SevenNet-l3i5+D3(BJ) (machine-learned potential) gives tetragonal ordered Hf₀.₅Zr₀.₅Ge₀.₅Si₀.₅O₄ (space group I-4) a K0 of 231 GPa. DFT-PBE gives the cubic Ni₂MnSi (1 1 0) surface (space group Fm-3m) (4.0 Å thick film) a specific surface energy of 1.46 J/m². DFT-PBEsol predicts that the monoclinic Ni₂Fe₃ (1 1 0) surface (space group C2/m) (11.3 Å thick film) has a D(E) averaged from about 0.2 eV below to about 0.2 eV above EF of 0.977 states/eV per atom, a spin polarization near EF of -39.02 % and a largest atomic spin magnetic moment of 2.735 Bohr magnetons. When Sb2SeTe2 (R-3m) is measured, the band gap is 0.34 eV (296 K, optical transmission). HSEsol gives rhombohedral Sb₂SeTe₂ (space group R3m) a calculated band gap Eg of 0.26 eV. DFT-PBEsol predicts that a (11-20)-oriented slab of TaN (approximately 7 Å thick, with V on the outermost Ta sites) (remark: doubtful) has a largest atomic spin magnetic moment of 1.277 Bohr magnetons. PBEsol+U predicts that the rutile-type MnF₂ (0 0 1) surface (8.3 Å thick film) (remark: not the ground state) has an IP of 5.28 eV. DFT-r2SCAN gives the neutral Ir vacancy (6-fold site) in cubic Ir₇Sc₄Si₆ (space group Im-3m) (cell size N_atoms = 34) a D(E) averaged from about 0.4 eV below to about 0.4 eV above EF of 0.440 states/eV per atom. DFT (LDA) gives the rhombohedral ZnK₄P₂ (11-20) surface (space group R-3m) (11.3 Å thick film) (remark: doubtful: it includes the strain energy of another functional's geometry) a specific surface energy of 0.34 J/m².